Simulation summary

MoSnTe$_4$ (space group P3m1) by r2SCAN+rVV10 => theoretical density 6.841 g/cm³, average nearest-neighbor distance 2.842 Å, unit-cell edge length a 3.856 Å, lattice constant c 13.66 Å, avg. NN distance at the Te site (3 neighbors) 2.842 Å
AuAgBrI (space group P3m1) by PBE+D3(BJ) => theoretical density 7.409 g/cm³, average nearest-neighbor distance 2.819 Å, unit-cell edge length a 4.316 Å, lattice constant c 21.33 Å, avg. NN distance at the Ag site (7 neighbors) 2.859 Å
ScAlO3 (space group I4/mcm) by PBE => theoretical density 4.140 g/cm³, average nearest-neighbor distance 1.925 Å, unit-cell edge length a 5.170 Å, lattice constant c 7.200 Å, avg. NN distance at the Sc site (8 neighbors) 2.392 Å; vs lab value: ScAlO3 (perovskite, Pnma): density 4.28 g/cm³
Al$_3$P$_2$As (space group Cc) by PBEsol => theoretical density 2.842 g/cm³, average nearest-neighbor distance 2.382 Å, unit-cell edge length a 6.780 Å, b-axis lattice constant 11.75 Å, lattice constant c 6.779 Å, conventional-cell β 109.4 °
CuZrP (space group P$\bar{6}$2m) by PBE => theoretical density 6.775 g/cm³, average nearest-neighbor distance 2.517 Å, unit-cell edge length a 6.560 Å, lattice constant c 3.665 Å, avg. NN distance at the Cu site (12 neighbors) 2.765 Å
TaTiSi2 (space group Pmc21) by PBEsol => theoretical density 8.035 g/cm³, average nearest-neighbor distance 2.475 Å, unit-cell edge length a 3.687 Å, b-axis lattice constant 4.975 Å, lattice constant c 6.422 Å, avg. NN distance at the Ta site (7 neighbors) 2.619 Å
ordered Mo$_{0.5}$W$_{0.5}$PI (space group P$\bar{6}$m2) by PBE+D3(BJ) => theoretical density 8.272 g/cm³, average nearest-neighbor distance 2.616 Å, unit-cell edge length a 3.361 Å, lattice constant c 12.22 Å, avg. NN distance at the I site (3 neighbors) 2.791 Å
lanthanum ferrite (space group Imma) by LDA => theoretical density 7.481 g/cm³, average nearest-neighbor distance 2.007 Å, unit-cell edge length a 5.321 Å, b-axis lattice constant 7.521 Å, lattice constant c 5.386 Å, avg. NN distance at the Fe site (6 neighbors) 1.902 Å; vs lab value: LaFeO3 (orthorhombic, Pnma): density 6.63 g/cm³
B2 TiCu (space group Pm-3m) by PBEsol => theoretical density 6.577 g/cm³, average nearest-neighbor distance 2.634 Å, unit-cell edge length a 3.041 Å, avg. NN distance at the Ti site (8 neighbors) 2.634 Å; vs lab value: TiCu (amorphous): density 6.25 g/cm³
VHfS$_4$ (space group P$\bar{4}$m2) by PBEsol => theoretical density 5.521 g/cm³, average nearest-neighbor distance 2.459 Å, unit-cell edge length a 4.197 Å, lattice constant c 6.108 Å, avg. NN distance at the V site (4 neighbors) 2.417 Å
epsilon-indium monoselenide by PBE+D3(BJ) => theoretical density 5.492 g/cm³, average nearest-neighbor distance 2.661 Å, unit-cell edge length a 4.036 Å, lattice constant c 16.61 Å, shortest In–X distance (X any atom) 2.660 Å; vs lab value: a = 4.005, c = 16.64 Å (X-ray diffraction); InSe (rhombohedral, R3m): density 5.59 g/cm³
NbLiNa$_2$O$_4$ (space group P$\bar{6}$m2) by PBE => theoretical density 3.355 g/cm³, average nearest-neighbor distance 2.048 Å, unit-cell edge length a 3.514 Å, lattice constant c 9.707 Å, avg. NN distance at the Li site (3 neighbors) 2.029 Å
ordered Mg$_{0.75}$Cd$_{0.25}$O (space group Pm$\bar{3}$m), (001) in-plane biaxial strain of -2% by PBEsol => theoretical density 4.992 g/cm³, average nearest-neighbor distance 2.154 Å, smallest first-neighbour distance of oxygen 2.154 Å, distance from oxygen to the furthest atom in its first coordination sphere 2.235 Å, out-of-plane strain ε$_⊥$ for the (001) orientation 1.685 %
Ag$_3$SbO$_3$ (space group I$\bar{4}$3m) by PBEsol => theoretical density 7.646 g/cm³, average nearest-neighbor distance 2.163 Å, unit-cell edge length a 9.499 Å, avg. NN distance at the Ag site (5 neighbors) 2.444 Å
NaCl-type cadmium selenide by PBE => theoretical density 6.764 g/cm³, average nearest-neighbor distance 2.864 Å, unit-cell edge length a 5.728 Å, avg. NN distance at the Cd site (6 neighbors) 2.864 Å; vs lab value: CdSe (wurtzite, P63mc): density 5.6738 g/cm³ (298 K, X-ray density)
Sn$_2$CdPb$_3$Se$_6$ (space group Cmmm) by r²SCAN => theoretical density 7.198 g/cm³, average nearest-neighbor distance 2.927 Å, unit-cell edge length a 6.082 Å, b-axis lattice constant 18.04 Å, lattice constant c 6.077 Å, avg. NN distance at the Se site (6 neighbors) 3.031 Å
ordered Mg$_{0.8}$Hg$_{0.2}$Te (space group Imm2) by PBE => theoretical density 4.450 g/cm³, average nearest-neighbor distance 2.822 Å, unit-cell edge length a 4.637 Å, lattice constant c 6.520 Å, avg. NN distance at the Mg site (4 neighbors) 2.819 Å
GaIn$_2$As$_3$ (space group P6$_3$mc) by PBE => theoretical density 5.237 g/cm³, average nearest-neighbor distance 2.586 Å, unit-cell edge length a 4.263 Å, lattice constant c 21.12 Å
Ga$_2$YSc$_3$N$_6$ (space group Cm) by PBEsol => theoretical density 4.620 g/cm³, average nearest-neighbor distance 2.018 Å, unit-cell edge length a 11.71 Å, b-axis lattice constant 3.487 Å, lattice constant c 7.922 Å, conventional-cell β 96.36 °
PbCaF$_4$ (space group P4/nmm) by r2SCAN+D3(BJ) => theoretical density 5.921 g/cm³, average nearest-neighbor distance 2.277 Å, unit-cell edge length a 4.370 Å, lattice constant c 9.497 Å, avg. NN distance at the Ca site (4 neighbors) 2.357 Å
CdMgTe2 (space group P3m1) by r²SCAN => theoretical density 4.715 g/cm³, average nearest-neighbor distance 2.810 Å, unit-cell edge length a 4.604 Å, lattice constant c 7.519 Å, avg. NN distance at the Mg site (4 neighbors) 2.801 Å
PbGeTi$_2$O$_6$ (space group P4/mmm) by PBEsol => theoretical density 6.707 g/cm³, average nearest-neighbor distance 2.087 Å, unit-cell edge length a 3.881 Å, lattice constant c 7.752 Å, avg. NN distance at the Ti site (6 neighbors) 1.940 Å
ordered Sn$_{0.25}$Si$_{0.25}$Ge$_{0.5}$ (space group Cm), ordered Cm structure with 44% unlike-atom pairs by PBE => theoretical density 4.707 g/cm³, average nearest-neighbor distance 2.486 Å, unit-cell edge length a 21.71 Å, b-axis lattice constant 4.172 Å, lattice constant c 7.239 Å, conventional-cell β 109.4 °
CaTe3 (space group P4/mmm) by PBEsol => theoretical density 5.539 g/cm³, average nearest-neighbor distance 3.137 Å, unit-cell edge length a 4.437 Å, lattice constant c 6.441 Å, Te-site bond distance averaged over the first neighbor shell 3.154 Å